formula & symmetry & case & theory & remark & result & lab value \\
\hline
Ga$_{2}$InMg$_{2}$Ru & C2/m & - & r2SCAN & - & volume per atom 18.0 Å³ per atom & - \\
Al$_{2}$Bi$_{3}$Ga$_{2}$P & Amm2 & - & LDA & - & theoretical bandgap 0.00 eV & - \\
Hf2NbC2 & R-3m & - & HSE06 & - & theoretical bandgap 0.00 eV & - \\
Hf$_{3}$Se$_{8}$Sn & P$\bar{3}$m1 & - & LDA & - & E$_{f}$ -1.04 eV/atom & - \\
Ni$_{3}$PdSi$_{2}$ & P4mm & - & PBEsol & - & min. optical phonon freq. at Γ (imag. as negative) 123.6 cm-1; phonon-limited in-plane resistivity ρ$_{ab}$ at 300 K 12.65 micro-ohm cm; ρ$_{c}$ (phonon-limited, 300 K) 14.75 micro-ohm cm; electron-phonon coupling constant λ 0.142; electron mean free path at 300 K 21.26 nm & - \\
Tl2CdZnF6 & P4/mmm & - & HSE06 & - & conduction-band effective mass 0.51 m₀ & - \\
Ba$_{3}$Lu$_{2}$O$_{7}$ & I4/mmm & at p = 12 GPa & r2SCAN+SOC & - & DOS within ~0.4 eV of E$_{F}$ 0.632 states/eV per atom & - \\
Rh2CdHg3 & Cmmm & - & r2SCAN & without LO-TO splitting & highest-frequency Γ mode without LO–TO splitting 160 cm-1 & - \\
Mo$_{2}$S$_{5}$TeW & P3m1 & - & SevenNet-l3i5+D3(BJ) (machine-learned potential) & - & B$_{0}$ 63 GPa & - \\
delafossite CuO$_{2}$Y & R$\bar{3}$m & - & RS-DDH & - & theoretical bandgap 4.40 eV & CuO2Y (phase not stated): optical gap 3.5 eV \\
aluminum antimonide (AlSb) & P4$_{2}$/mnm & - & HSE06 & - & theoretical direct band gap 1.565 eV & AlSb (F-43m): smallest direct gap 2.21 eV (298 K) \\
Pb2SiC3 & P3m1 & - & PBEsol & - & E$_{f}$ 1.18 eV/atom & - \\
Ca$_{2}$SSe & P4/mmm & - & r2SCAN & without LO-TO splitting & highest-frequency Γ mode without LO–TO splitting 222 cm-1 & - \\
HfSnSe4 & C2/m & on the lattice of HfSnS4 & rVV10 & - & DOS within ~0.2 eV of E$_{F}$ 0.265 states/eV per atom & - \\
lithium hafnium chloride (Li$_{2}$HfCl$_{6}$) & R$\bar{3}$ & ε = -3% along [11$\bar{2}$0], all other strain components zero & HSE06+D3 & - & theoretical direct band gap 5.708 eV; E$_{strain}$ 3.478 meV/atom; σ (uniaxial, tension positive) -1.554 GPa & - \\
Nb3N & P-6m2 & on the lattice of Re3N & PBEsol & without LO-TO splitting & highest-frequency Γ mode without LO–TO splitting 728 cm-1 & - \\
CuS & P63mc & -1.2% biaxial strain in the (0001) plane & r2SCAN & without LO-TO splitting & highest-frequency Γ mode without LO–TO splitting 331 cm-1 & CuS (P63/mmc): highest zone-centre phonon 475 cm⁻¹ (film, Raman spectroscopy) \\
Mg3ZnO4 & P-43m & at 8 GPa & HSE06 & - & theoretical direct band gap 4.616 eV & - \\
LuIn3GaN5 & R3m & - & HSE06 & - & theoretical bandgap 1.23 eV & - \\
Al$_{3}$Ca$_{2}$Cu & R$\bar{3}$m & - & rev-vdW-DF2 & - & DOS within ~0.2 eV of E$_{F}$ 0.518 states/eV per atom & - \\
B$_{4}$ScTa & P6/mmm & constrained to the ScVB$_{4}$ lattice & r2SCAN & doubtful & Drude plasma energy ħω_p along the c axis 3.815 eV & - \\
CTaTi & I4$_{1}$md & - & PBEsol & - & E$_{f}$ -0.64 eV/atom & - \\
FeCu4In & F-43m & - & r2SCAN & not the ground state & E$_{f}$ 0.14 eV/atom & - \\
AlGaLa & P$\bar{6}$m2 & - & LDA & - & DOS within ~0.2 eV of E$_{F}$ 0.608 states/eV per atom; mean Fermi speed 4.347 10⁵ m/s; Voigt–Reuss–Hill shear modulus 55.60 GPa; E$_{VRH}$ 133.2 GPa; elastic stiffness c11 164.7 GPa; elastic stiffness c12 41.59 GPa & - \\
YMnCoGe₂ & No. 22 & - & HSE06 & doubtful: the cell isn't fully relaxed & net magnetic moment μ 1.15 Bohr magnetons per atom & - \\
lithium oxide (Li$_{2}$O) & Pnma & -1% [010] uniaxial strain & r2SCAN & - & d$_{max}$ from O to its first coordination shell 2.067 angstrom; average Poisson strain 0.129 % & - \\
N$_{6}$Nb$_{2}$TiZr$_{3}$ & P$\bar{6}$m2 & - & optB88-vdW & - & DOS within ~0.4 eV of E$_{F}$ 0.401 states/eV per atom & - \\
CdZn3W4O16 & P2 & on the lattice of MgZn3W4O16 & CAM-B3LYP & - & theoretical direct band gap 7.555 eV & - \\
KLiSe & P$\bar{6}$m2 & - & GW (G₀W₀@HSE06) & - & theoretical bandgap 4.18 eV & - \\
Al$_{3}$GaMo$_{4}$Zr$_{4}$ & Amm2 & (001) plane strained biaxially by +2.4%, remaining dimensions unchanged & PBEsol & doubtful & E$_{strain}$ 21.69 meV/atom & - \\
NbNiGe & I4/mmm & - & optB86b-vdW & - & E$_{f}$ -0.46 eV/atom & - \\
AgGaPdPt & P4mm & - & PBEsol & - & B$_{0}$ 174 GPa & - \\